Computed values

monoclinic ordered Hg0.5Zn0.5Se0.75Te0.25 (Pm)
functional: Stillinger-Weber (force field)
Voigt–Reuss–Hill shear modulus: 23.55 GPa
isotropic Young's modulus in the Voigt–Reuss–Hill (VRH) scheme: 62.34 GPa
Poisson's ratio (Voigt–Reuss–Hill average): 0.324
isotropic aggregate V_P: 3.606 km s⁻¹
transverse sound velocity v_t of the polycrystalline aggregate: 1.840 km s⁻¹
Debye temperature derived from elastic moduli: 205.2 K

rhombohedral copper chromium diselenide (R3m), 10 GPa
functional: PBEsol
remark: without LO-TO splitting
highest optical phonon frequency at Γ: 319 cm-1

rhombohedral Cu2MoBr6 (R-3), -1.2% (0001) biaxial strain
functional: LDA
magnetic moment: 0.2 μB per atom

monoclinic indium(II) selenide (Cm)
functional: r2SCAN+D3(BJ)
cell parameter a: 6.969 Å
lattice parameter b: 4.023 Å
cell parameter along the c axis: 8.745 Å
density: 5.445 g/cm³
mean nearest-neighbour distance: 2.644 Å
average distance from Se to its 3 nearest neighbors: 2.644 Å
lab value: InSe (rhombohedral, R3m): density = 5.53 g/cm³

monoclinic Pb6S2TeSe3 (Cm)
functional: r2SCAN
frequency of the highest optical mode at Γ in the computed cell: 196.4 cm-1
energy of mixing ΔE_mix (reference states: Pb3STe2 and Pb3SSe2, both in space group P-3m1): 6.516 meV/atom

tetragonal LaAgOSe (P4/nmm), uniaxial strain ∥ [001]: -2%
functional: vdW-DF2
remark: doubtful: the cell isn't fully relaxed
strain energy per atom: 1.724 meV/atom
uniaxial stress (+ tensile, − compressive): -1.049 GPa

BaSr3Co2Pd2N2 (Fmmm), +1% biaxial strain in the (010) plane, other dimensions held
functional: PBEsol
DOS within ~0.2 eV of E_F: 0.440 states/eV per atom
strain energy per atom: 2.824 meV/atom
avg. in-plane stress (+ = tension): 2.176 GPa

orthorhombic Al2S2Se (Imm2)
functional: PBEsol
heat of formation: -1.0 eV per atom

tetragonal Ni2PtCo (P4/mmm)
functional: SOGGA
heat of formation: -0.1 eV per atom

zinc monoxide, uniaxial strain ∥ [1-100]: +1%
functional: PBEsol
strain energy per atom: 0.425 meV/atom
uniaxial stress (+ tensile, − compressive): 1.166 GPa

cubic YGaF6 (Fm-3m)
functional: RS-DDH
calculated bandgap energy: 12.1 eV

tetragonal Sr2ZnTe2F2 (P-4m2)
functional: evGW@r2SCAN
calculated lowest direct band-gap energy E_dir: 3.650 eV

CdZnSeTe (I212121), at 4 GPa
functional: PBEsol
calculated lowest direct band-gap energy E_dir: 0.788 eV

trigonal silicon monophosphide (P-3m1), +0.5% (0001) biaxial strain
functional: rev-vdW-DF2
calculated bandgap energy: 0.2 eV
lab value: unstrained SiP (Cmc21): band gap = 1.71 eV

orthorhombic SnSi5 (Imm2)
functional: SCAN+rVV10
heat of formation: 0.1 eV per atom

monoclinic Y2B2O4SeS (Cm)
functional: AM05
heat of formation: -2.6 eV per atom